When fcc technetium is calculated with rev-vdW-DF2, the theoretical band gap is 0.00 eV. In experiments on Tc (phase not stated), the band gap is 0 eV (metallic, no gap).

We ran r²SCAN on cadmium telluride (at 2 GPa) and found that its volume is 33.5 Å^3/atom. In the lab, CdTe (F-43m) at ambient pressure shows a volume of 34.01 Å³/atom (diffraction).

When shandite Rh3Sn2S2 [R-3m, rhombohedral] is calculated with GGA-PBE, the formation energy from the elements is -0.50 eV/atom.

When CaAgTeF [P4/nmm, tetragonal] is calculated with GGA-PBEsol, the volume is 20.1 Å^3/atom.

We ran GGA-PBEsol on ordered Sn0.75Ge0.25O2 [Immm, orthorhombic] and found that its G_Hill is 89.80 GPa, its Hill-averaged Young's modulus is 233.7 GPa, its maximum phonon frequency at Γ (simulation cell) is 768.9 cm^-1, its mixing energy relative to SnO2 and GeO2 in the P42/mnm structure is 31.72 meV per atom, its isotropic Poisson ratio (VRH) is 0.301 and its vL (polycrystal) is 6.866 km s⁻¹.

We ran r²SCAN on α-germanium telluride (+0.8% biaxial strain in the (0001) plane) and found that its harmonic mean of the directional hole effective masses is 0.193 m_e, its energy relative to the unstrained structure is 0.950 meV per atom and its direction-averaged in-plane stress σip (positive for tension) is 0.742 GPa. In the lab, GeTe (R3m) shows a hole mass of 0.3 m_e (2e+20 carriers per cm³, density-of-states).

We ran r²SCAN on VTaN2 [Imm2] and found that its volume is 9.7 Å^3/atom.

We ran GGA-PBEsol on GaBAs2 [P-4m2] (-2% biaxial strain in the (001) plane) (remark: without LO-TO splitting) and found that its highest optical phonon frequency at Γ is 618 cm^-1.

When Hf2AlNbN4 [I-4m2, tetragonal] is calculated with r2SCAN+rVV10+SOC (remark: doubtful: it includes the strain energy of another functional's geometry), the formation energy from the elements is -1.54 eV/atom.

We ran GGA-PBEsol on Al2NP [R3m, rhombohedral] and found that its formation energy from the elements is -0.70 eV/atom.

We ran rev-vdW-DF2 on BaMg2Sb2 [P-3m1, trigonal] and found that its average electron effective mass is 0.28 m_e.

When aluminum (at 10 GPa) is calculated with r²SCAN, the volume is 14.6 Å^3/atom. Experimentally, Al (Fm-3m) at ambient pressure has a volume of 16.41 Å³/atom (diffraction).

We ran GGA-PBEsol on pyrite-type ruthenium diselenide (at 6 GPa) and found that its G_Hill is 110.0 GPa, its Hill-averaged Young's modulus is 276.6 GPa, its stiffness matrix element C11 is 390.4 GPa, its stiffness matrix element C12 is 90.09 GPa, its stiffness matrix element C44 is 89.15 GPa and its isotropic Poisson ratio (VRH) is 0.258.

We ran GGA-PBE on TiNb2CN2 [P-6m2, hexagonal] and found that its DOS within ~0.2 eV of EF is 0.703 states/eV per atom.

We ran r²SCAN on InAlPSb [P3m1, trigonal] and found that its average electron effective mass is 0.11 m_e.

We ran PET-OMAD-S (machine-learned potential) on TaW2Ti [Pmmm] and found that its G_Hill is 47.75 GPa, its Hill-averaged Young's modulus is 133.0 GPa, its isotropic Poisson ratio (VRH) is 0.393, its vL (polycrystal) is 4.190 km s⁻¹, its transverse acoustic velocity vT in polycrystalline form is 1.760 km s⁻¹ and its Debye temperature from elastic wave velocities is 234.8 K.

We ran DFT-LDA on InAl2P3 [I-4m2, tetragonal] and found that its volume is 21.5 Å^3/atom.

We ran GGA-PBEsol on breithauptite (NiSb) [P63/mmc] (remark: without LO-TO splitting) and found that its highest optical phonon frequency at Γ is 264 cm^-1.

We ran MACE-MPA-0 (machine-learned potential) on HfTiWC2 [R3m] and found that its G_Hill is 95.90 GPa, its Hill-averaged Young's modulus is 252.6 GPa, its stiffness matrix element C11 is 404.1 GPa, its stiffness matrix element C12 is 130.2 GPa, its stiffness matrix element C13 is 145.8 GPa and its stiffness matrix element C33 is 418.3 GPa.

When Ti3W3Al2 [R32, rhombohedral] is calculated with GGA-PBEsol, the bulk modulus B0 is 183 GPa.

We ran PET-OMAD-S (machine-learned potential) on hcp magnesium and found that its G_Hill is 19.65 GPa, its Hill-averaged Young's modulus is 49.76 GPa, its stiffness matrix element C11 is 62.88 GPa, its stiffness matrix element C12 is 25.17 GPa, its stiffness matrix element C13 is 18.91 GPa and its stiffness matrix element C33 is 67.65 GPa. Measurements on Mg (P63/mmc) find a shear modulus of 16.7 GPa (hcp, single crystal, minimum over crystal directions), a Young's modulus of 44 GPa (tensile), a C11 of 59.2 GPa (hexagonal, single crystal, 298 K, adiabatic), a C12 of 25 GPa (hexagonal, single crystal, 293 K, isothermal), a C13 of 21.44 GPa (hcp, single crystal, 300 K, adiabatic) and a C33 of 61.7 GPa (experimental value quoted from the AIP Handbook).

We ran GGA-PBEsol on rubidium chloride [Pm-3m, cubic] and found that its G_Hill is 11.73 GPa, its Hill-averaged Young's modulus is 29.54 GPa, its stiffness matrix element C11 is 44.79 GPa, its stiffness matrix element C12 is 8.22 GPa and its stiffness matrix element C44 is 8.65 GPa. Experimentally, RbCl (cubic, Fm-3m) has a Young's modulus of 21 GPa (polycrystal, 293 K). Experimentally, RbCl (rock salt, Fm-3m) has a shear modulus of 7.73 GPa (300 K, Hill average from single-crystal stiffnesses, ultrasonic pulse).

We ran GGA-PBEsol on AlBAs2 [R3m] (-2.25% biaxial strain in the (0001) plane) and found that its volume is 17.5 Å^3/atom.

When c-boron nitride (at 4 GPa) is calculated with RPBE, the average electron effective mass is 0.39 m_e.